Computed values

compound	symmetry	system	theory	static relative permittivity	measured
rutile germanium dioxide	-	at a pressure of 5 GPa	DFT-PBEsol	13.2	GeO2 (P42/mnm) at ambient pressure: static permittivity 14.5 (single crystal, in the basal plane, infrared reflectance)
HAlO2	Cmc2_1, #36	biaxially strained by -0.8% in the (010) plane	PBE+D3(BJ)	7.6	-
ScAlN2	P3m1, #156	at a pressure of 12 GPa	DFT-PBE	11.2	-
GaAlN2	P3m1, #156	biaxially strained by -2.4% in the (11-20) plane	DFT-PBE	9.4	-